Calculated properties

Crystal	Symmetry	Case	expt.	Theory	Remark	Result
ScZrV2Bi2	I4mm	-	-	LDA	-	near-Fermi-level density of states (DOS, window half-width ≈ 0.2 eV) 0.659 states/eV per atom
ordered Mg0.5Zn0.5Hf0.5Ti0.5N2	#10	+2.4% biaxial strain in the (001) plane, other dimensions held	-	r²SCAN	-	strain energy 18.68 meV atom⁻¹; average in-plane stress (tensile positive) 11.27 GPa
SrMgAgSn2	I-4m2	-3% uniaxial strain along [001]	-	AM05	-	near-Fermi-level density of states (DOS, window half-width ≈ 0.2 eV) 0.219 states/eV per atom; uniaxial stress σ (positive in tension) -2.392 GPa
SbAlNP	#17	-	-	PET-OMAD-S (machine-learned potential)	-	volume per atom 18.1 Å^3/atom
Pd3CuZn2	#123	-	-	WC	-	near-Fermi-level density of states (DOS, window half-width ≈ 0.4 eV) 0.282 states/eV per atom
ordered ZnS0.25Se0.25Te0.5	#8	+3% uniaxial strain along [010], other dimensions held	-	HSE06	-	calculated bandgap 1.24 eV
ordered Al0.5In0.25Ga0.25P0.25Sb0.75	#38	-	-	r²SCAN	-	lowest zone-center optical phonon frequency (negative if imaginary) 34.42 cm⁻¹
CsRb2P	#225	-	-	r²SCAN	-	formation enthalpy -0.27 eV atom⁻¹
CsMgAgSe2	#67	-	-	HSE06	-	calculated lowest direct band-gap energy E_dir 3.066 eV
NbPt3	P4/mmm	-	-	LDA	-	formation enthalpy -0.46 eV atom⁻¹
NbVAl	#74	-	-	r²SCAN	-	EPC constant λ 0.689; average distance an electron travels between collisions at 300 K 2.489 nm
magnesium cyanamide	#166	-0.5% uniaxial strain along [0001]	-	HSE06	-	volume per atom 10.9 Å^3/atom
germanium dioxide	#33	-1% uniaxial strain along [100]	unstrained GeO2 (P42/mnm): volume = 9.21 Å³/atom (diffraction)	PBEsol	-	volume per atom 15.5 Å^3/atom
ScPdF6	#2	-	-	PBEsol+DMFT	-	largest local d moment surviving at long times in the paramagnet 0.891 μB; maximum instantaneous local moment of a d shell 1.149 μB
ordered Ga0.5Al0.5BN2	#160	-1% biaxial strain in the (0001) plane	-	mBJ	-	calculated lowest direct band-gap energy E_dir 4.384 eV
ordered Cd0.75Zn0.25S0.25Te0.75	#160	-3% biaxial strain in the (11-20) plane	-	PET-OMat-S+D3(BJ) (machine-learned potential)	without LO-TO splitting	highest phonon wavenumber at q = 0 (without LO–TO splitting) 278 cm⁻¹
ordered W0.25Mo0.75	#71	-	-	PBEsol	-	near-Fermi-level density of states (DOS, window half-width ≈ 0.4 eV) 0.608 states/eV per atom; max. Γ phonon freq. (computed cell) 270.0 cm⁻¹
SrGaP	#129	on the lattice of SrSnP	-	PBEsol	without LO-TO splitting	highest phonon wavenumber at q = 0 (without LO–TO splitting) 353 cm⁻¹
ditantalum silicide	#140	+1.2% uniaxial strain along [100]	-	MACE-MPA-0 (machine-learned potential)	-	volume per atom 16.3 Å^3/atom
HfSeH2	Pmn21	-	-	HSE06	-	volume per atom 11.9 Å^3/atom
EuGe2-type barium disilicide	-	-	volume = 25.20 Å³/atom (diffraction)	r2SCAN+SOC	-	volume per atom 25.5 Å^3/atom
MgLaAg2Zn2	P-3m1	-	-	HSE06	-	near-Fermi-level density of states (DOS, window half-width ≈ 0.2 eV) 0.570 states/eV per atom; elastic constant C11 113.0 GPa; elastic constant C12 50.57 GPa; elastic constant C13 37.26 GPa; elastic constant C33 86.43 GPa; elastic constant C44 -1.49 GPa
V7Cr	#139	-1.5% biaxial strain in the (001) plane	-	r²SCAN	-	near-Fermi-level density of states (DOS, window half-width ≈ 0.2 eV) 1.518 states/eV per atom; strain energy 5.454 meV atom⁻¹; average in-plane stress (tensile positive) -4.755 GPa
TiWSi2O8	#44	-	-	PBEsol	doubtful	formation enthalpy -2.53 eV atom⁻¹
TaAuAl	#129	-	-	sX-LDA	-	near-Fermi-level density of states (DOS, window half-width ≈ 0.2 eV) 0.409 states/eV per atom
NbRu2Pt	P4/mmm	-	-	PET-MAD-S 1.6 (machine-learned potential)	without LO-TO splitting	highest phonon wavenumber at q = 0 (without LO–TO splitting) 206 cm⁻¹
Rb2GaScO4	#10	on the lattice of K2GaScO4	-	r²SCAN	without LO-TO splitting	highest phonon wavenumber at q = 0 (without LO–TO splitting) 596 cm⁻¹
Cs2KCo3Se6	#12	+2.4% biaxial strain in the (100) plane	-	B1WC	-	calculated bandgap 1.41 eV
NdInOSe2	#129	-	-	PBEsol+SOC	-	near-Fermi-level density of states (DOS, window half-width ≈ 0.2 eV) 1.197 states/eV per atom; maximum local spin moment 2.753 μB; magnitude of the largest atomic orbital magnetic moment 2.173 μB
Na2MoO2S2	#15	-	-	PBEsol	-	lowest zone-center optical phonon frequency (negative if imaginary) 18.35 cm⁻¹
SrBe2PAs	#107	-	-	PET-OMAD-S (machine-learned potential)	-	G_VRH 32.48 GPa; polycrystalline Young's modulus (Hill) 84.82 GPa; elastic constant C11 151.7 GPa; elastic constant C12 34.40 GPa; elastic constant C13 42.02 GPa; elastic constant C33 117.8 GPa
Pb2ZnSnTe4	R-3m	on the lattice of Pb2CdSnTe4	-	PBEsol	-	lowest zone-center optical phonon frequency (negative if imaginary) -28.11 cm⁻¹